First-principles data

Compound	Space group	System	Method	Remark	Highest optical phonon frequency at Γ [cm⁻¹]	measured
MnInAl2	I4/mmm	-	LDA	without LO-TO splitting	333	-
intermetallic CaCoNiSn$_{2}$	I$\bar{4}$m2	-	r²SCAN	without LO-TO splitting	241	-
La2Pt4GaAl3	P-4m2	-	r²SCAN	without LO-TO splitting	325	-
B1 lead sulphide	-	-0.5% biaxial strain in the (110) plane	AM05	without LO-TO splitting	90	unstrained PbS (Fm-3m): highest zone-centre phonon 65 cm⁻¹ (at 300 K)
intermetallic Nb$_{6}$Re	R$\bar{3}$	-	PET-OMAD-S (machine-learned potential)	without LO-TO splitting	205	-
NaCl-type indium(III) arsenide	-	-	r²SCAN	without LO-TO splitting	114	InAs (F-43m): highest zone-centre phonon 214.8 cm⁻¹
calcium copper cadmium phosphide (Ca$_{3}$Cu$_{2}$Cd$_{2}$P$_{4}$)	P$\bar{3}$m1	-	PET-OMAD-S (machine-learned potential)	without LO-TO splitting	284	-
copper iron silicide (CuFe$_{2}$Si)	Fm$\bar{3}$m	-	PBEsol	without LO-TO splitting	336	-
HfTiPtS6	Cm	-	rVV10	without LO-TO splitting	344	-
copper bismuth scandium selenide (Cu$_{2}$BiScSe$_{4}$)	I$\bar{4}$2m	-	MACE-MPA-0 (machine-learned potential)	without LO-TO splitting	228	-
Ca2CrAs3	P-1	-	PBEsol	without LO-TO splitting	359	-
calcium lithium antimonide (CaLiSb$_{2}$)	I4/mmm	-	PBEsol	without LO-TO splitting	367	-
Hf6SnBi2	P-62m	-	HSE06	without LO-TO splitting	247	-
Ni7Ge2Si2	P3m1	-	MACE-MPA-0 (machine-learned potential)	without LO-TO splitting	359	-
nickel aluminum boride (Ni$_{2}$AlB$_{2}$)	Cmmm	-	PBEsol	without LO-TO splitting	890	-
rubidium rhenium fluoride (RbReF$_{6}$)	R$\bar{3}$m	-	SevenNet-l3i5 (machine-learned potential)	without LO-TO splitting	636	-
lead tantalum oxide (Pb$_{2}$TaO$_{4}$)	I4/mmm	-	PBEsol	without LO-TO splitting	572	-
ytterbium bismuth oxide (Yb$_{4}$Bi$_{2}$O)	I4/mmm	-	PBEsol	without LO-TO splitting	324	-
mercury indium sulfide (HgIn$_{2}$S$_{4}$)	I$\bar{4}$	-	PBEsol	without LO-TO splitting	317	-
intermetallic PtFe$_{4}$Ni$_{3}$	C2	-	PET-OMat-S (machine-learned potential)	without LO-TO splitting	268	-
hafnium iron platinum silicide (HfFePtSi$_{2}$)	I$\bar{4}$m2	-	PET-OMat-S (machine-learned potential)	without LO-TO splitting	543	-
intermetallic Ta$_{4}$Mo$_{3}$	C2/m	-	EAM (force field)	without LO-TO splitting	222	-
chromium diarsenide (CrAs$_{2}$)	Pnnm	-	PET-OMat-S (machine-learned potential)	not the ground state; without LO-TO splitting	318	-
intermetallic Fe$_{2}$Al$_{3}$	P$\bar{3}$m1	-	PBEsol	not the ground state; without LO-TO splitting	406	-